How well do first-principles methods describe C38H40Cl6N6O2S2 (P-1)?

Volume
- calculated, PET-OMAD-S+D3(BJ) (machine-learned potential): 10.32 Å³/atom
- calculated, rVV10: 10.58 Å³/atom
- expt.: 11.05 Å³/atom (173 K, diffraction)